First-principles data

compound & symmetry & case & lab value & method & result \\
\hline
zinc blende magnesium selenide & - & +2.25% biaxial strain in (111), no Poisson relaxation & unstrained MgSe (zinc blende, F-43m): band gap = 4.05 eV (300 K) & hybrid DFT (HSE06) & theoretical smallest direct gap 3.346 eV; energy relative to the unstrained cell 9.034 meV/atom; mean in-plane stress, positive in tension 2.404 GPa \\
In$_{3}$BiPt & Cm & - & - & DFT (LDA) & volume 25.6 Å³ per atom \\
CdZnSe2 & Cm & - & - & DFT-PBEsol & volume 25.1 Å³ per atom \\
potassium tantalate & Pm-3m & - & band gap = 3.6 eV (powder, diffuse reflectance absorption spectroscopy) & HLE17 & theoretical band gap 2.30 eV \\